DFT results

When B2 YCd (space group No. 221) (pH: 7) is calculated with a Pourbaix diagram (r2SCAN, with tabulated energies of ions and oxides), the ΔG_pbx (pH 7, 0 V) is 2.88 eV/atom, the fraction of non-O, non-H atoms dissolved or released as gas at pH 7 and 0 V is 100 % and the volume of O-bearing solid corrosion products normalized to the volume of material consumed (pH 7, 0 V) is 0.0.
We ran a Pourbaix diagram (r2SCAN, with tabulated energies of ions and oxides) on UAsS (space group P4/nmm) (pH: 7) and found that its ΔG_pbx (pH 7, 0 V) is 0.72 eV/atom, its fraction of non-O, non-H atoms dissolved or released as gas at pH 7 and 0 V is 33 % and its volume of O-bearing solid corrosion products normalized to the volume of material consumed (pH 7, 0 V) is 0.6.
We ran a Pourbaix diagram (r2SCAN, with tabulated energies of ions and oxides) on UPtAs (space group No. 164) (pH: 7) and found that its ΔG_pbx (pH 7, 0 V) is 1.22 eV/atom, its fraction of non-O, non-H atoms dissolved or released as gas at pH 7 and 0 V is 0.0 % and its volume of O-bearing solid corrosion products normalized to the volume of material consumed (pH 7, 0 V) is 0.6.
When Ho2NiPt7 (space group No. 139) (pH: 7) is calculated with a Pourbaix diagram (r2SCAN, with tabulated energies of ions and oxides), the ΔG_pbx (pH 7, 0 V) is 0.36 eV/atom, the fraction of non-O, non-H atoms dissolved or released as gas at pH 7 and 0 V is 20 % and the volume of O-bearing solid corrosion products normalized to the volume of material consumed (pH 7, 0 V) is 0.0.
When UN2 (space group No. 142) (pH: 7) is calculated with a Pourbaix diagram (r2SCAN, with tabulated energies of ions and oxides), the ΔG_pbx (pH 7, 0 V) is 1.34 eV/atom, the fraction of non-O, non-H atoms dissolved or released as gas at pH 7 and 0 V is 67 % and the volume of O-bearing solid corrosion products normalized to the volume of material consumed (pH 7, 0 V) is 1.1.
When URuB4 (space group No. 65) (pH: 7) is calculated with a Pourbaix diagram (r2SCAN, with tabulated energies of ions and oxides), the ΔG_pbx (pH 7, 0 V) is 2.40 eV/atom, the fraction of non-O, non-H atoms dissolved or released as gas at pH 7 and 0 V is 67 % and the volume of O-bearing solid corrosion products normalized to the volume of material consumed (pH 7, 0 V) is 0.7.